Computed values

Formula, Space group, System, Theory, Remark, Result, measured
intermetallic CoPt2Ni9, "P4/mmm, no. 123", -, MACE-MPA-0 (machine-learned potential), -, c44 128.7 GPa; Poisson's ratio (Hill) 0.306; polycrystalline P-wave velocity 5.516 km s⁻¹; polycrystalline transverse sound velocity 2.916 km s⁻¹; Debye temperature derived from elastic moduli 426.1 K, -
intermetallic In2CoSn, "F-43m, no. 216", -, SevenNet-0 (machine-learned potential), -, volume per atom 21.4 Å3/atom, -
FrCsMnF5, Pmmm, on the lattice of FrRbMnF5, r²SCAN, doubtful, CBM effective mass 7.81 mₑ, -
C2N2Se, "Cmce, no. 64", at 6 GPa, r2SCAN+rVV10, -, volume per atom 15.6 Å3/atom, "C2N2Se (Pbca) at ambient pressure: volume 18.94 Å³/atom (200 K, diffraction)"
V3PtB4, Pmmm, -, PET-OMAD-S (machine-learned potential), -, isotropic shear modulus μ (Hill approximation) 154.8 GPa; Hill Young's modulus E_H 386.8 GPa; Poisson's ratio (Hill) 0.249; polycrystalline P-wave velocity 7.261 km s⁻¹; polycrystalline transverse sound velocity 4.195 km s⁻¹; Debye temperature derived from elastic moduli 660.9 K, -
ScPd3B, Pm-3m, on the lattice of LaPd3B, HSE06, -, density of states N(E) averaged over approximately E_F ± 0.2 eV 0.547 states/eV per atom; c11 131.7 GPa; c12 56.73 GPa; c44 -2.63 GPa, -
Pb3SnSeTe2S, "Pmm2, no. 25", -, evGW0@r2SCAN, "doubtful: the k-points may have missed a band edge, or a crossing of bands", calculated energy band gap 0.49 eV, -
L10 CoPt, P4/mmm, -1.5% biaxial strain in the (001) plane, OFR2, -, magnetization M 1.10 μB per atom, unstrained CoPt (P4/mmm): net moment 1.2 μB/atom